2H delafossite silver aluminate by HISS => calculated smallest valence-to-conduction band gap at the same k-point 4.777 eV
CuHfN2 (P3m1) by HSE06 (remark: without LO-TO splitting) => top zone-centre optical mode 649 cm^-1
ceria (CeO2), biaxially strained by -1% in the (001) plane by HSE06 => calculated electronic band gap 3.55 eV [experiment: unstrained CeO2 (fluorite, Fm-3m): band gap 3.23 eV (diffuse reflectance)]
CaLaAgGa (F-43m), in the unit cell of CaLaCuGa by LDA => electronic density of states near the Fermi level (within about 0.2 eV) 0.633 states/eV per atom, mean Fermi velocity ⟨v_F⟩ 4.659 10⁵ m/s
germanium disulfide (P3121), biaxially strained by +1.5% in the (0001) plane by HSE06 => out-of-plane strain normal to (0001) -0.433 %
hexagonal zinc telluride (P63mc) by r2SCANh => calculated electronic band gap 2.39 eV [experiment: ZnTe (P63mc): band gap 2.3 eV (nanostructure, micro-photoluminescence of single nanowires at room temperature)]
La3YO6 (Cm) by r2SCAN => calculated electronic band gap 4.30 eV
AlGa (R-3m) by PBEsol => in-plane ρ_0 × λ (⊥ c) 5.185 10⁻¹⁶ Ω m²
Ba2ZrSnO6 (Fm-3m), at a pressure of 6 GPa by r2SCAN => a-axis length 8.243 Å, crystallographic density D_x 6.886 g/cm³, mean nearest-neighbour distance 2.224 Å, shortest O nearest-neighbour distance 2.049 Å, distance from oxygen to the furthest atom in its first coordination sphere 2.072 Å, (V − V_0)/V_0 -3.357 %
Na2TaBiO6 (Fm-3m) by MACE-MPA-0 (machine-learned potential) => wavenumber of the lowest-lying optical phonon at the Brillouin zone centre (negative if imaginary) -138.2 cm^-1
CoPt2NiSi2 (R3m), biaxially strained by +0.75% in the (0001) plane by HSE06 => calculated electronic band gap 0.00 eV
cobalt disilicide (I4/mcm) by SG4 => volume per atom 11.8 Å³/atom [experiment: CoSi2 (Fm-3m): volume 12.87 Å³/atom (diffraction)]